Task: estimate the GGA-PBEsol result for a (100)-oriented film of FeCo₂Ni₂ (about 11 Å thick (on the ordered crystal's own axes), with Pt for the outermost Co).
Answer: work function Φ 5.35 eV

Q: What does rVV10 give for a (010) slab of orthorhombic CaHfSi₂ [Amm2, No. 38] (10.0 Å film)?
A: The work function Φ is 3.82 eV.

Task: estimate the GGA-PBEsol result for a (110) slab of CsCl-type ScAg (9.7 Å film).
Answer: work function Φ 3.69 eV

Q: What does revPBE give for a (110) slab of CsCl-type NiMn (8.1 Å film)?
A: The work function Φ is 4.27 eV.

Q: What does GGA-PBEsol give for a (111) slab of cubic PdTe₂ (palladium ditelluride) [Pa-3, No. 205] (7.6 Å film)?
A: The work function Φ is 4.84 eV.

Task: estimate the r2SCAN+rVV10 result for an atomically thin sheet of graphite (carbon) [P6₃/mmc, No. 194] (1 layer) (remark: doubtful).
Answer: work function Φ 4.28 eV
In experiments on C (graphene, P63/mmc), the work function is 4.34 eV (monolayer, film).

Task: estimate the GGA-PBEsol result for a (001) film of Co2CuAl (about 8 Å thick (on the ordered crystal's own axes), with In for the outermost Al).
Answer: work function Φ 4.39 eV

Q: What does DFT-LDA give for an atomically thin sheet of HfGeSe₃S?
A: The work function Φ is 6.21 eV.

Task: estimate the GGA-PBEsol result for a (001) slab of orthorhombic ThGe₂ (thorium digermanide) [Cmcm, No. 63] (9.9 Å film).
Answer: work function Φ 3.57 eV

Q: What does GGA-PBEsol give for a (001) slab of orthorhombic CaBi₂ [Cmcm, No. 63] (11.3 Å film)?
A: The work function Φ is 3.83 eV.

Q: What does revPBE give for a (11-20) slab of rhombohedral Ta₂BP [R-3m, No. 166] (6.7 Å film)?
A: The work function Φ is 4.22 eV.

Task: estimate the r²SCAN result for a (10-11) slab of rhombohedral PdNi [R-3m, No. 166] (4.6 Å film).
Answer: work function Φ 4.86 eV

Q: What does rev-vdW-DF2 give for an atomically thin sheet of monoclinic WAsBr [Pm, No. 6] (2 layers) (remark: doubtful)?
A: The work function Φ is 5.21 eV.

Q: What does GGA-PBE give for a (010) slab of monoclinic CaLaCu₄Ge₄ [C2/m, No. 12] (6.3 Å film)?
A: The work function Φ is 3.97 eV.

Task: estimate the GGA-PBEsol result for a (010) slab of monoclinic MgIn₂ [C2/m, No. 12] (8.7 Å film).
Answer: work function Φ 3.99 eV

Q: What does GGA-PBEsol give for a (11-20) slab of hexagonal CoFe [P-6m2, No. 187] (4.8 Å film)?
A: The work function Φ is 4.19 eV.